First-principles data

compound	symmetry	system	experiment	functional	result
TaNb5Mo6Al4	C2	-1.2% biaxial strain in the (001) plane	-	DFT (r2SCAN)	lattice constant a 7.060 Å; lattice constant b 7.076 Å; lattice constant c 10.22 Å; density 8.643 g/cm³; mean distance to the nearest neighbour 2.575 Å; shortest distance from Ta to its first shell of neighbours 2.570 Å
Zr2CSi	Pmmn	at 3 GPa	-	DFT (r2SCAN)	lattice constant a 3.310 Å; lattice constant b 5.128 Å; lattice constant c 7.525 Å; density 5.787 g/cm³; mean distance to the nearest neighbour 2.371 Å; shortest distance from C to its first shell of neighbours 2.290 Å
RhCo	R-3m	+1.5% biaxial strain in the (0001) plane	-	DFT (PBE)	lattice constant a 2.680 Å; lattice constant c 12.61 Å; density 10.27 g/cm³; mean distance to the nearest neighbour 2.611 Å; shortest distance from Rh to its first shell of neighbours 2.611 Å; longest distance from Rh to its first shell of neighbours 2.680 Å
HfTiNbN3	I4mm	(110) in-plane biaxial strain of +3%	-	DFT (PBEsol)	lattice constant a 3.123 Å; lattice constant c 13.56 Å; density 9.079 g/cm³; mean distance to the nearest neighbour 2.156 Å; shortest distance from Ti to its first shell of neighbours 2.151 Å; longest distance from Ti to its first shell of neighbours 2.397 Å
AgCuSn	I4/mmm	+2.4% axial strain in the [110] direction	-	DFT (PBE)	lattice constant a 4.262 Å; lattice constant c 12.70 Å; density 8.357 g/cm³; mean distance to the nearest neighbour 2.744 Å; shortest distance from Sn to its first shell of neighbours 2.802 Å; longest distance from Sn to its first shell of neighbours 3.064 Å
Bi2MoN2O2	P-6m2	at 2.5 GPa	-	DFT (PBE)	lattice constant a 3.401 Å; lattice constant c 10.36 Å; density 9.177 g/cm³; mean distance to the nearest neighbour 2.202 Å; mean distance from the Bi site to its 6 nearest neighbours 2.547 Å
La2Se2HI	Pmm2	(100) in-plane biaxial strain of +2%	-	DFT (PBEsol)	lattice constant a 3.978 Å; lattice constant b 4.179 Å; lattice constant c 9.848 Å; density 5.717 g/cm³; mean distance to the nearest neighbour 2.692 Å; shortest distance from La to its first shell of neighbours 2.264 Å
Pd	Fm-3m	at 7.5 GPa	Pd (face-centered cubic, Fm-3m) at ambient pressure: density = 12.023 g/cm³ (293 K); Pd (fcc, Fm-3m) at ambient pressure: a = 3.89 Å (298 K)	DFT (PBEsol)	lattice constant a 3.830 Å; density 12.58 g/cm³; mean distance to the nearest neighbour 2.708 Å; shortest distance from Pd to its first shell of neighbours 2.708 Å; longest distance from Pd to its first shell of neighbours 2.708 Å; change in volume -3.281 %
AuAgSn3	C2	+4.5% axial strain in the [100] direction	-	DFT (r2SCAN)	lattice constant a 12.30 Å; lattice constant b 6.154 Å; lattice constant c 6.305 Å; density 9.208 g/cm³; mean distance to the nearest neighbour 2.820 Å; shortest distance from Au to its first shell of neighbours 2.793 Å
FeB-type titanium monosilicide	Pnma	(100) in-plane biaxial strain of +1.2%	TiSi (Pnma): a = 6.55, b = 3.64, c = 4.99 Å (published cell of synthetic TiSi, on the paper's own axes); unstrained TiSi (FeB type, Pnma): density = 4.34 g/cm³	DFT (PBE)	lattice constant a 6.472 Å; lattice constant b 3.694 Å; lattice constant c 5.071 Å; density 4.161 g/cm³; mean distance to the nearest neighbour 2.511 Å; shortest distance from Si to its first shell of neighbours 2.429 Å
HfTiSnSiO8	I-4m2	at 8 GPa	-	DFT (PBEsol)	lattice constant a 6.420 Å; lattice constant c 6.370 Å; density 6.339 g/cm³; mean distance to the nearest neighbour 1.799 Å; shortest distance from O to its first shell of neighbours 1.625 Å; longest distance from O to its first shell of neighbours 1.905 Å
MgHfTi2	Pmm2	at 8 GPa	-	DFT (PBEsol)	lattice constant a 2.871 Å; lattice constant b 4.715 Å; lattice constant c 5.157 Å; density 7.100 g/cm³; mean distance to the nearest neighbour 2.871 Å; mean distance from the Ti site to its 12 nearest neighbours 2.912 Å
TiNbN2	P4/mmm	-	-	DFT (PBEsol)	lattice constant a 3.047 Å; lattice constant c 4.293 Å; density 7.035 g/cm³; mean distance to the nearest neighbour 2.146 Å; shortest distance from Ti to its first shell of neighbours 2.146 Å; longest distance from Ti to its first shell of neighbours 2.154 Å
matlockite (PbFCl)	P4/nmm	at 1 GPa	PbFCl (matlockite, P4/nmm) at ambient pressure: a = 4.106, c = 7.23 Å; PbFCl (matlockite, P4/nmm) at ambient pressure: density = 7.12 g/cm³ (measured specific gravity)	DFT (r2SCAN)	lattice constant a 4.089 Å; lattice constant c 7.191 Å; density 7.228 g/cm³; mean distance to the nearest neighbour 2.708 Å; shortest distance from Pb to its first shell of neighbours 2.526 Å; longest distance from Pb to its first shell of neighbours 2.526 Å
hedenbergite (CaFeSi2O6)	-	(100) in-plane biaxial strain of +2%	CaFeSi2O6 (C2/c): a = 9.845, b = 9.029, c = 5.245 Å (single crystal, 298 K, single-crystal X-ray diffraction, on the paper's own axes); unstrained CaFeSi2O6 (hedenbergite, C2/c): density = 3.53 g/cm³	DFT (PBEsol)	lattice constant a 9.845 Å; lattice constant b 9.012 Å; lattice constant c 5.283 Å; density 3.641 g/cm³; mean distance to the nearest neighbour 1.743 Å; shortest distance from O to its first shell of neighbours 1.602 Å
Ca2Pb3Sn3	P-4m2	(001) in-plane biaxial strain of -0.75%	-	DFT (PBEsol)	lattice constant a 4.757 Å; lattice constant c 9.611 Å; density 8.077 g/cm³; mean distance to the nearest neighbour 3.360 Å; shortest distance from Sn to its first shell of neighbours 3.358 Å; longest distance from Sn to its first shell of neighbours 3.404 Å